DFT results

formula  symmetry  system  theory  remark  result  experimental value
PtFeNi6  Fm-3m  +0.75% biaxial strain in the (001) plane  EAM (force field)  -  ΔE vs. the undeformed cell 0.643 meV atom⁻¹; average of the two in-plane principal stresses (tension taken as positive) 1.209 GPa  -
praseodymium hexaboride  Pm-3m  -  MACE-MPA-0 (machine-learned potential)  -  polycrystalline longitudinal sound velocity 8.198 km s⁻¹; transverse sound velocity vt of the polycrystalline aggregate 4.346 km s⁻¹; Debye temperature (elastic) 663.4 K  Debye temperature = 730 K
TiGeSi  Fdd2  -0.8% (001) biaxial strain  DFT (PBEsol)  -  mean atomic volume 14.5 Å³ per atom  -
NiPt3Co2  C2/m  -1% (001) biaxial strain  PET-OMat-S (machine-learned potential)  -  ΔE vs. the undeformed cell 2.645 meV atom⁻¹; average of the two in-plane principal stresses (tension taken as positive) -3.180 GPa  -
Al2Ga3InP6  P-4m2  -  PBE+D3(BJ)  -  average electron effective mass 0.34 m0  -
K2O6IBr  Cm  -  DFT (PBE)  doubtful: it includes the strain energy of another functional's geometry  ΔEf -0.67 eV atom⁻¹  -
YSc2In2N5  Imm2  +1% biaxial strain in the (001) plane  MACE-MPA-0 (machine-learned potential)  -  ΔE vs. the undeformed cell 3.119 meV atom⁻¹; average of the two in-plane principal stresses (tension taken as positive) 3.855 GPa  -
InTlAsBr  Fmmm  +2% equibiaxial strain in (100), other strain components zero  PET-OMat-S (machine-learned potential)  -  ΔE vs. the undeformed cell 2.983 meV atom⁻¹; average of the two in-plane principal stresses (tension taken as positive) 0.685 GPa  -
Ti4CdP4S  I4/mmm  external pressure of 8 GPa  TPSS  -  density of electronic states g(E) within roughly 0.2 eV on either side of the Fermi level 0.597 states/eV per atom  -
TaTiC2  R-3m  uniaxially strained by -1% along [0001]  DFT (PBEsol)  -  density of electronic states g(E) within roughly 0.2 eV on either side of the Fermi level 0.292 states/eV per atom; average Fermi velocity 6.739 10⁵ m/s; ΔE vs. the undeformed cell 1.503 meV atom⁻¹; uniaxial stress (+ tensile, − compressive) -4.678 GPa  -
Au3KS2  C2/m  -1.5% (001) biaxial strain  HSE06@PBE  -  calculated min. direct gap 2.091 eV  -
Sn2TiS3Se3  P3m1  +0.8% (0001) biaxial strain  PBE+D3(BJ)  doubtful: the gap is so narrow that the bands may be inverted  direction-averaged hole mass mh (harmonic mean) 0.711 m0  -
AgTlI2  I4/mcm  -  DFT (PBEsol)  -  mean atomic volume 31.9 Å³ per atom  volume = 33.30 Å³/atom (diffraction)
GaBNP  P3m1  -  PET-MAD-S 1.6+D3(BJ) (machine-learned potential)  -  Voigt–Reuss–Hill shear modulus 113.2 GPa; polycrystalline Young's modulus (Hill) 276.1 GPa; c11 347.2 GPa; c12 77.46 GPa; c13 49.83 GPa; c33 431.3 GPa  -
Co3Ir  Pm-3m  -  r2SCAN meta-GGA  doubtful  mean atomic volume 12.1 Å³ per atom  -
1T-hafnium diselenide  P-3m1  external pressure of 3 GPa  vdW-DF-cx  -  mean atomic volume 22.7 Å³ per atom  -
ScSbSe2Te  R3m  -  DFT-LDA  -  mean atomic volume 26.0 Å³ per atom  -
Na6MnTe4  P63mc  spins ferromagnetic  SCAN  -  magnetic moment 0.45 Bohr magnetons per atom  -
MgSnO2  P4/nmm  -  DFT (PBE)  without LO-TO splitting  highest Γ-point phonon frequency 540 1/cm  -
As2S3  C2/m  -  HSE06 hybrid DFT  -  calculated band gap Eg 1.39 eV  As2S3 (amorphous): optical gap = 2.34 eV (optical absorption)
ordered ZrTa0.5Nb0.5N2  Pmm2  -  optB88-vdW  -  density of electronic states g(E) within roughly 0.2 eV on either side of the Fermi level 0.335 states/eV per atom  -
Zn6SnO8  Fm-3m  -  SevenNet-l3i5 (machine-learned potential)  -  lowest zone-centre optic mode frequency (negative when imaginary) 31.19 1/cm  -
wurtzite boron phosphide  -  -  PET-OMAD-S (machine-learned potential)  -  c44 117.6 GPa; isotropic Poisson ratio (VRH) 0.170; Vickers hardness (empirical model) 20.77 GPa; polycrystalline longitudinal sound velocity 10.73 km s⁻¹; transverse sound velocity vt of the polycrystalline aggregate 6.769 km s⁻¹; Debye temperature (elastic) 981.0 K  BP (F-43m): Poisson's ratio = 0.15 (polycrystal, derived from nanoindentation modulus and X-ray bulk modulus); BP (sphalerite, F-43m): microindentation hardness = 32 GPa (100 g load), Debye temperature = 980 K (approximate, low-temperature form)
Mo2W3Ta  Amm2  +4.5% shear deformation between [100] and [001]  DFT (PBEsol)  -  density of electronic states g(E) within roughly 0.2 eV on either side of the Fermi level 0.445 states/eV per atom; ΔE vs. the undeformed cell 12.89 meV atom⁻¹; stress in shear 5.758 GPa  -
BiZnPd2  Fm-3m  -  DFT (PBEsol)  -  density of electronic states g(E) within roughly 0.2 eV on either side of the Fermi level 0.285 states/eV per atom; average Fermi velocity 7.904 10⁵ m/s; Voigt–Reuss–Hill shear modulus 10.71 GPa; polycrystalline Young's modulus (Hill) 31.24 GPa; c11 142.7 GPa; c12 118.3 GPa  -
WSTe  R3m  -  HSE06@PBE  -  calculated band gap Eg 0.89 eV  -
zirconium germanate  P21  -  SevenNet-l3i5 (machine-learned potential)  doubtful  Voigt–Reuss–Hill shear modulus 64.58 GPa; polycrystalline Young's modulus (Hill) 173.0 GPa; isotropic Poisson ratio (VRH) 0.340; polycrystalline longitudinal sound velocity 6.882 km s⁻¹; transverse sound velocity vt of the polycrystalline aggregate 3.393 km s⁻¹; Debye temperature (elastic) 506.3 K  -
GeSi3O8  C2  -2.25% biaxial strain in the (001) plane  DFT (PBEsol)  -  cell parameter a 6.947 angstrom; cell parameter along the b axis 6.944 angstrom; unit cell dimension c 6.990 angstrom; mass per unit volume 2.806 g/cm³; mean NN distance 1.634 angstrom; min. O–1NN distance 1.620 angstrom  -
Zr2PbBaO6  P4/mmm  -  SevenNet-l3i5 (machine-learned potential)  -  lowest zone-centre optic mode frequency (negative when imaginary) -108.1 1/cm  -
body-centered tetragonal indium  -  external pressure of 2 GPa  r2SCAN meta-GGA  -  density of electronic states g(E) within roughly 0.2 eV on either side of the Fermi level 0.413 states/eV per atom; average Fermi velocity 15.98 10⁵ m/s  -
PtNi2CuAl2  P4mm  -  DFT (PBE)  -  ρ0 × λ (∥ c) 13.05 10⁻¹⁶ Ω m²  -
ordered Mg0.5Zn0.5O  Cmmm  +1.6% equibiaxial strain in (001), other strain components zero  PBE+D3  -  lowest zone-centre optic mode frequency (negative when imaginary) 43.08 1/cm  -